{"compound": "Hg2ZnTe3", "space_group": "No. 5", "system": "uniaxial ε_[100] = +1%, ε⊥ = 0", "method": "Stillinger-Weber (force field)", "remark": "doubtful: it relaxed to a cell whose proportions differ from the given one's by over 8%", "uniaxial stress (+ tensile, − compressive) [GPa]": -0.696}
{"compound": "rocksalt SnS", "space_group": "No. 225", "method": "DFT (PBE)", "remark": "doubtful: it includes the strain energy of another functional's geometry", "total-energy difference E − E_Pnma [meV per atom]": 15.98}
{"compound": "VSnPtSe6", "space_group": "No. 156", "method": "DFT (PBE)", "net magnetic moment μ [Bohr magnetons per atom]": 0.1}
{"compound": "ZrPtS4", "space_group": "P2/m", "system": "+4.5% shear strain between [010] and [001]", "method": "MACE-MPA-0+D3(BJ) (machine-learned potential)", "E(ε) − E(0) [meV per atom]": 2.934, "τ [GPa]": 1.025}
{"compound": "spinel MgRh2O4", "method": "DFT (PBEsol)", "hole conductivity effective mass (directional harmonic mean) [m₀]": 2.830}
{"compound": "Ba2TiSnO6", "space_group": "No. 25", "method": "DFT (PBE)", "lowest q = 0 optical phonon frequency ν_opt (minus sign if imaginary) [cm^-1]": -232.6, "⟨ε∞⟩": 5.192, "isotropically averaged refractive index n(λ → ∞)": 2.279}
{"compound": "LiI", "space_group": "No. 225", "system": "(001)-plane biaxial strain: -3%", "method": "DFT-LDA", "mean atomic volume [Å³ per atom]": 23, "experiment": "unstrained LiI (Fm-3m): volume = 27.00 Å³/atom (diffraction)"}
{"compound": "Mg2AsCl", "space_group": "No. 156", "system": "(0001)-plane biaxial strain: -2.4%", "method": "DFT (PBEsol)", "remark": "without LO-TO splitting", "top zone-centre optical mode [cm^-1]": 339}
{"compound": "MoAs", "space_group": "No. 109", "method": "PET-OMAD-S (machine-learned potential)", "GH [GPa]": 68.76, "Young's modulus E in the Hill approximation [GPa]": 184.0, "elastic constant C11 [GPa]": 272.7, "elastic constant C12 [GPa]": 177.5, "elastic constant C13 [GPa]": 145.4, "elastic constant C33 [GPa]": 236.1}
{"compound": "As2Se3", "system": "sheet", "method": "DFT (PBEsol)", "conduction band minimum below the vacuum level [eV]": 3.8}
{"compound": "Sn2TeS", "space_group": "P4/mmm", "method": "DFT (PBEsol)", "density ρ [g/cm^3]": 5.950, "mean NN distance [Å]": 3.023, "lattice parameter a [Å]": 4.274, "lattice constant c [Å]": 6.065, "mean bond length between the Sn site and its 6 nearest neighbours [Å]": 3.026}
{"compound": "PbZrO3", "space_group": "No. 99", "method": "r2SCAN meta-GGA", "ΔEf [eV per atom]": -2.8}
{"compound": "IrHf2VO8", "space_group": "Cmm2", "method": "r2SCAN meta-GGA", "calculated band-gap energy [eV]": 0.2}
{"compound": "MoWSe4", "space_group": "P-3m1", "system": "+1.2% uniaxial strain along [11-20]", "method": "PBE+D3(BJ)", "calculated band-gap energy [eV]": 0.7, "experiment": "Mo0.5W0.5Se2 (monolayer, P63/mmc): optical gap = 1.57 eV (monolayer, 300 K, photoluminescence)"}
{"compound": "VWSi4", "space_group": "No. 12", "system": "+2% uniaxial strain parallel to [010]", "method": "r2SCAN meta-GGA", "D(E) averaged from about 0.2 eV below to about 0.2 eV above EF [states/eV per atom]": 0.306, "E(ε) − E(0) [meV per atom]": 4.128, "uniaxial stress (+ tensile, − compressive) [GPa]": 5.048}
{"compound": "Ga2AlSb2As", "space_group": "No. 156", "method": "HSE06@PBE", "calculated band-gap energy [eV]": 0.8}
{"compound": "In2HfSiO7", "space_group": "No. 8", "method": "DFT (PBEsol)", "density ρ [g/cm^3]": 6.120, "mean NN distance [Å]": 1.832, "lattice parameter a [Å]": 6.598, "b [Å]": 8.814, "lattice constant c [Å]": 5.211, "conventional-cell β [°]": 101.0}
{"compound": "SnHfO4", "space_group": "No. 65", "method": "GW (G₀W₀@PBE)", "calculated band-gap energy [eV]": 3.9}
{"compound": "MnCo2", "space_group": "No. 164", "system": "pressure: 7.5 GPa", "method": "MEAM (force field)", "mean atomic volume [Å³ per atom]": 11}
{"compound": "CrVO3", "space_group": "R32", "system": "+2% biaxial strain in the (0001) plane", "method": "DFT (PBE)", "ε⊥ (normal to the (0001) plane) [%]": -2.150}
{"compound": "InGa2PAs2", "space_group": "No. 44", "method": "DFT (PBEsol)", "electron effective mass m* [m₀]": 0.03}
{"compound": "Pd2LiBi", "space_group": "No. 221", "method": "DFT (PBEsol)", "mean atomic volume [Å³ per atom]": 17}
{"compound": "LuYNi4Si4", "space_group": "No. 12", "system": "(001)-plane biaxial strain: +1.5%", "method": "SevenNet-l3i5 (machine-learned potential)", "E(ε) − E(0) [meV per atom]": 4.855, "average in-plane normal stress (+ tensile, − compressive) [GPa]": 3.444}
{"compound": "sillimanite (Al2SiO5)", "system": "(100) in-plane biaxial strain of +1.6%, no out-of-plane cell relaxation", "method": "MACE-MPA-0 (machine-learned potential)", "E(ε) − E(0) [meV per atom]": 6.811, "average in-plane normal stress (+ tensile, − compressive) [GPa]": 6.168}